Computed values

crystal	space group	experiment	method	result
Li2ZnSi2Te2Se4	Fdd2	-	r2SCANh	calculated Eg (direct) 3.12 eV; bandgap calculated with spin–orbit coupling (SOC) 2.78 eV; ρ 4.17 g cm⁻³; signed distance to the hull of all other phases (positive above) 23 meV atom⁻¹
Sr3In2O5Cl2	Cmc21	-	HSE06	calculated Eg (direct) 3.41 eV; bandgap calculated with spin–orbit coupling (SOC) 3.41 eV
CdMg2Te3	P42/mnm, No. 136	-	HSE06	calculated Eg (direct) 2.79 eV; bandgap calculated with spin–orbit coupling (SOC) 2.51 eV
ordered Ba0.5Sr0.5Te	P4/mmm, No. 123	-	HSE06	calculated Eg (direct) 2.35 eV; bandgap calculated with spin–orbit coupling (SOC) 2.05 eV
WMgN2	P-6m2, No. 187	-	HSE06	calculated Eg (direct) 1.93 eV; bandgap calculated with spin–orbit coupling (SOC) 1.06 eV
SiC	P3m1, No. 156	SiC (cubic, F-43m): smallest direct gap 6.0 eV (300 K)	HSE06	calculated Eg (direct) 3.52 eV
Al2Te3	Cc, No. 9	Al2Te3 (hexagonal, P63mc): band gap 2.2 eV; Al2Te3 (phase not stated): band gap 2.5 eV	HSE06	calculated Eg (direct) 2.25 eV; bandgap calculated with spin–orbit coupling (SOC) 1.99 eV
Co2TaAsO6	R-3	-	r2SCAN+U+rVV10	calculated Eg (direct) 2.78 eV
Sr2Ca2Be3SO4F12	P-4m2, No. 115	-	r²SCAN	calculated Eg (direct) 7.21 eV
Cu5AuGa2Al4O12	P2/m	-	HSEsol	calculated Eg (direct) 3.00 eV; ρ 6.46 g cm⁻³; signed distance to the hull of all other phases (positive above) 38 meV atom⁻¹
rock-salt MgS	Fm-3m, No. 225	density 2.68 g/cm³ (cubic, 298 K)	HSE06	calculated Eg (direct) 4.86 eV; ρ 2.67 g cm⁻³; signed distance to the hull of all other phases (positive above) -801 meV atom⁻¹
LuTe2	C2/m	-	HSE06	calculated Eg (direct) 1.42 eV; bandgap calculated with spin–orbit coupling (SOC) 0.57 eV
β-Zn3P2O8	-	Zn3P2O8 (monoclinic, C2/c): density 3.83 g/cm³	HSEsol	calculated Eg (direct) 5.35 eV; ρ 4.44 g cm⁻³; signed distance to the hull of all other phases (positive above) 21 meV atom⁻¹
PbBO3	R-3, No. 148	-	HSE06	calculated Eg (direct) 3.31 eV; bandgap calculated with spin–orbit coupling (SOC) 2.54 eV
InAlO3	R-3	-	HSE06	calculated Eg (direct) 4.61 eV; ρ 6.03 g cm⁻³; signed distance to the hull of all other phases (positive above) 63 meV atom⁻¹
Ba5O9	C2/m, No. 12	-	HSE06	calculated Eg (direct) 3.80 eV; ρ 5.62 g cm⁻³; signed distance to the hull of all other phases (positive above) 2 meV atom⁻¹
SnRhBr5	P21, No. 4	-	HSE06	calculated Eg (direct) 2.85 eV
GaCsSe2	C2/c, No. 15	-	HSE06	calculated Eg (direct) 3.54 eV
CdCaO2	R-3m, No. 166	Cd0.5Ca0.5O (alloy, Fm-3m): optical gap 2.83 eV	HSE06	calculated Eg (direct) 3.92 eV; bandgap calculated with spin–orbit coupling (SOC) 3.35 eV
Na3Bi2O6	P2	-	HSE06	calculated Eg (direct) 1.53 eV
Be2LiBS4	Pmn21, No. 31	-	HSE06	calculated Eg (direct) 4.66 eV; ρ 2.34 g cm⁻³; signed distance to the hull of all other phases (positive above) 25 meV atom⁻¹
ordered AlAs0.25P0.75	Pmn21, No. 31	-	HSE06	calculated Eg (direct) 2.58 eV; bandgap calculated with spin–orbit coupling (SOC) 2.48 eV
AgZn2As2O8	P-1, No. 2	-	HSE06	calculated Eg (direct) 2.27 eV; bandgap calculated with spin–orbit coupling (SOC) 2.23 eV
Bi3LuO6	P1, No. 1	-	r2SCAN+U	calculated Eg (direct) 1.62 eV